Calculated properties

Calculations on δ-GaSe [P63mc, no. 186] with MACE-MPA-0+D3(BJ) (machine-learned potential) yield a compression modulus of 37 GPa. Experiment gives GaSe (P-6m2) a bulk modulus of 34 GPa (give or take 2, by compression). With MS2, we obtain for TiN [Fm-3m] (at 9 GPa) a compression modulus of 347 GPa. Measurements on TiN (rock-salt, Fm-3m) at ambient pressure find a bulk modulus of 318 GPa. With SevenNet-0 (machine-learned potential), we obtain for Fe3Co2Pd [P-3m1] a compression modulus of 144 GPa. With GGA-PBEsol, we obtain for LiGaO2 [P41212] a compression modulus of 88 GPa. Calculations on PbGe2Si7 [R3m] with GFN1-xTB (tight binding) yield a compression modulus of 67 GPa. With GGA-PBEsol, we obtain for SiGe [P-3m1] a compression modulus of 81 GPa. With MACE-MPA-0 (machine-learned potential), we obtain for TiSnSrBaO6 [Pmmm, no. 47] a compression modulus of 149 GPa. With r²SCAN, we obtain for zinc-blende AlSb (lattice fixed to that of GaSb) a compression modulus of 62 GPa. When unstrained AlSb (F-43m) is measured, the bulk modulus is 58.2 GPa. With GGA-PBE, we obtain for zirconium cobalt bismuth antimonide (Zr2Co2BiSb) [R3m, no. 160] a compression modulus of 127 GPa. With PET-OMat-S (machine-learned potential), we obtain for titanium tantalum niobium oxide (TiTa2NbO8) [Pmmm, no. 47] a compression modulus of 218 GPa. Calculations on the Zr-Mg compound ZrMg [Pm-3m, no. 221] with GGA-PBEsol yield a compression modulus of 75 GPa. Calculations on vanadium tantalum titanium carbide (VTaTiC3) [P3m1, no. 156] with SevenNet-l3i5 (machine-learned potential) yield a compression modulus of 281 GPa. Calculations on Zr2CO [Fd-3m, no. 227] with SevenNet-0 (machine-learned potential) yield a compression modulus of 193 GPa. With PET-OMat-S (machine-learned potential), we obtain for Fe [Fm-3m, no. 225] a compression modulus of 107 GPa. In experiments on Fe (α, Im-3m), the bulk modulus is 168 GPa (300 K). With PET-OMat-S (machine-learned potential), we obtain for Ti2SiN [R-3m, no. 166] a compression modulus of 164 GPa. Calculations on the Ag-Zn compound Ag3Zn [Pm-3m, no. 221] with PET-OMAD-S (machine-learned potential) yield a compression modulus of 111 GPa.